Simulation summary

[r2SCAN+D4] MgHgSe2 (P3m1, No. 156): volume = 27.6 Å³/atom
[MS2] Ru11Mo (Pmm2), +2% uniaxial strain along [100]: volume = 13.5 Å³/atom
[r2SCAN+D4] CdO (P63/mmc, No. 194): volume = 17.9 Å³/atom; vs measured: CdO (Fm-3m): volume 12.95 Å³/atom (diffraction)
[DFT (PBEsol)] W2O3Te3 (Cmm2, No. 35): volume = 29.4 Å³/atom
[r2SCAN+rVV10] Mo3N2 (R3m): volume = 11.2 Å³/atom
[EAM (force field)] L11 CoPt, under 12 GPa: volume = 12.3 Å³/atom; vs measured: CoPt (P4/mmm) at ambient pressure: volume 13.34 Å³/atom (diffraction)
[MACE-MPA-0 (machine-learned potential)] GaMn (Pm-3m, No. 221) (remark: not the ground state): volume = 13.8 Å³/atom
[DFT (PBEsol)] CdZnO2 (P-4m2, No. 115), +1.2% equibiaxial strain in (001): volume = 14.0 Å³/atom
[DFT (PBEsol)] CaPtCdSn (Amm2), +1.5% biaxial strain in the (010) plane: volume = 22.3 Å³/atom
[EAM (force field)] Ni2Pd (P-6m2, No. 187): volume = 12.5 Å³/atom
[DFT (PBE)] SnSb (P-6m2, No. 187): volume = 27.7 Å³/atom; vs measured: SnSb (Fm-3m): volume 28.79 Å³/atom (diffraction)
[DFT (LDA)] W2Re2SSe7 (P3m1, No. 156): volume = 18.9 Å³/atom
[DFT (PBEsol)] AgFeAsCl (R3m, No. 160) (remark: not the ground state): volume = 16.8 Å³/atom
[DFT (LDA)] Cd3Cu3P4 (P-42m, No. 111), under 8 GPa: volume = 16.9 Å³/atom
[PET-OMat-S (machine-learned potential)] Mo5B6 (Cmmm, No. 65), +2% equibiaxial strain in (010): volume = 10.2 Å³/atom
[revTPSS] rhombohedral Sb (R-3m, No. 166), under 3 GPa: volume = 28.3 Å³/atom; vs measured: Sb (R-3m) at ambient pressure: volume 29.96 Å³/atom (4 K, diffraction)
[r2SCAN+D3(BJ)] In3As2Sb (P3m1, No. 156): volume = 30.1 Å³/atom
[MACE-MPA-0 (machine-learned potential)] CsPd2O3 (R-3m, No. 166): volume = 19.4 Å³/atom
[DFT (PBEsol)] Cu2ZrSiO6 (R3, No. 146): volume = 9.9 Å³/atom
[GFN1-xTB (tight binding)] SnGe10Si (Pm, No. 6): volume = 24.7 Å³/atom
[PBE+D3(BJ)] CdZnTe2 (P3m1, No. 156): volume = 31.8 Å³/atom
[MACE-MPA-0 (machine-learned potential)] BaAl2ZrO6 (R32, No. 155): volume = 11.2 Å³/atom
[vdW-DF-cx] alpha-GeSe: volume = 23.7 Å³/atom; vs measured: volume 22.57 Å³/atom (diffraction)
[SevenNet-0 (machine-learned potential)] chalcopyrite-type ZnSnP2, uniaxial strain ∥ [001]: +3%: volume = 23.5 Å³/atom